First-principles data

[HSE03] wurtzite BP: calculated smallest direct gap = 3.421 eV [observed: BP (F-43m): smallest direct gap 4.25 eV (film, photo- and electroreflectance)]
[rSCAN] Ge3N4 [I-43d]: calculated smallest direct gap = 2.305 eV
[r²SCAN0] CaMgCl4 [C2/m]: calculated smallest direct gap = 7.615 eV
[PBE0@PBE] MgCdZn2S4 [P3m1], +0.75% uniaxial strain along [11-20]: calculated smallest direct gap = 3.291 eV
[HSE06@PBE] TlGaSe2, freestanding sheet: calculated smallest direct gap = 1.556 eV
[rVV10] ScLuAl2S6 [P2_1/c]: calculated smallest direct gap = 1.144 eV
[GW (G0W0@LDA)] cubic perovskite CaTiO3: calculated smallest direct gap = 3.956 eV [observed: CaTiO3 (orthorhombic perovskite, Pnma): smallest direct gap 3.5 eV (Gamma-Gamma, approximate)]
[PBE0@PBE] TlSbI4 [Cmmm]: calculated smallest direct gap = 1.752 eV
[HSEsol] NaH6SeO6F [R3], on the lattice of NaH6TeO6F: calculated smallest direct gap = 5.212 eV
[PBE] CsPb2Br5 [I4/mcm]: calculated smallest direct gap = 3.215 eV
[HSE06@PBE] SrBaHf2O6 [P4/mmm]: calculated smallest direct gap = 5.681 eV
[PBE0@PBE] HgZn3S4 [Pm]: calculated smallest direct gap = 2.978 eV